First-principles data

Au2CuSbSe4 (I-42m, no. 121), external pressure of 1 GPa / hybrid DFT (HSE06) / volume: 25.2 Å³ per atom
chalcopyrite MgSiAs2 / SevenNet-l3i5+D3(BJ) (machine-learned potential) / volume: 23.1 Å³ per atom
TaNbW2C3 (R3m) / PET-MAD-S 1.6 (machine-learned potential) / volume: 11.8 Å³ per atom
SrMgAl3 (I-4m2, no. 119) / DFT (r2SCAN) / volume: 23.6 Å³ per atom
Al2BAs3 (Imm2, no. 44), +1% equibiaxial strain in (100) / PBEsol+D3 / volume: 19.5 Å³ per atom
Sn2GeSSe5 (P3m1, no. 156) / PET-MAD-S 1.6+D3(BJ) (machine-learned potential) / volume: 24.4 Å³ per atom
Sc3CuAl2 (P4/mmm, no. 123) / HISS / volume: 18.7 Å³ per atom
ordered ZnSe0.5Te0.5 (R3m, no. 160), +3% equibiaxial strain in (0001) / SevenNet-0 (machine-learned potential) / volume: 27.5 Å³ per atom
Ta2VSi2Ge (Cmmm, no. 65) / SG4 / volume: 14.9 Å³ per atom
RbAgSiF6 (P312, no. 149) / AM05 / volume: 18.1 Å³ per atom
BeCd2S3 (P-3m1) / LDA+U / volume: 16.6 Å³ per atom
Mo2SiP (P4mm) / PET-OMat-S (machine-learned potential) / volume: 14.0 Å³ per atom
Cu3Au-type NbIr3 / PET-OMAD-S (machine-learned potential) / volume: 14.6 Å³ per atom [expt.: volume 14.72 Å³/atom (diffraction)]
Rb2LiRhBr6 (P-3m1, no. 164) / DFT-PBEsol / volume: 29.3 Å³ per atom
hcp Zn, relaxed from hcp / MACE-MPA-0 (machine-learned potential) / volume: 15.2 Å³ per atom [expt.: volume 15.21 Å³/atom (diffraction)]
YInOSe2 (P4/nmm, no. 129) / DFT (r2SCAN) / volume: 21.2 Å³ per atom